At the r2SCAN+rVV10 level, intermetallic Ba4Pt in Cmmm shows a V/N of 52 Å³/atom. According to HSE06, CaNaKSiS4 in P2 has a V/N of 24 Å³/atom. According to r2SCAN, intermetallic Ra4SnBi in P4/mmm has a V/N of 54 Å³/atom. According to r2SCAN+rVV10, thallium metaniobate in R3m has a V/N of 14 Å³/atom. According to r2SCAN, Pt2NiMnZr2Sb3 in Imm2 has a V/N of 20 Å³/atom. According to r2SCAN, CaScAsSe in R3m has a V/N of 23 Å³/atom. At the r2SCAN level, scandium magnesium boride (ScMgB4) in Pmmm shows a V/N of 10 Å³/atom. At the r2SCANh level, HgB2Se2 in P-3m1 shows a V/N of 19 Å³/atom. According to LAK, scheelite-type yttrium chromate(V) has a V/N of 12 Å³/atom. As measured, YCrO4 (I41/amd) has a volume of 13.17 Å³/atom (diffraction). According to r2SCAN, atokite (SnPd3) has a V/N of 16 Å³/atom. Experiment gives SnPd3 (Pm-3m) a volume of 15.71 Å³/atom (diffraction). At the HSE06 level, TiBa2PoO6 in R3 shows a V/N of 15 Å³/atom. At the r2SCANh level, InMgPbNaSe4 in Imma shows a V/N of 24 Å³/atom. At the HSE06 level, silver copper oxide (AgCuO2) in C2/m shows a V/N of 13 Å³/atom. In experiments on AgCuO2 (R-3m), the volume is 12.39 Å³/atom (diffraction). At the r2SCAN level, Co10Al3B8 in Immm shows a V/N of 9 Å³/atom. According to PBEsol, calcium ruthenium boride (CaRu4B4) in P4_2/n has a V/N of 12 Å³/atom. According to r2SCAN, triclinic tungstia in P-1 has a V/N of 13 Å³/atom. Experimentally, it has a volume of 13.19 Å³/atom (diffraction).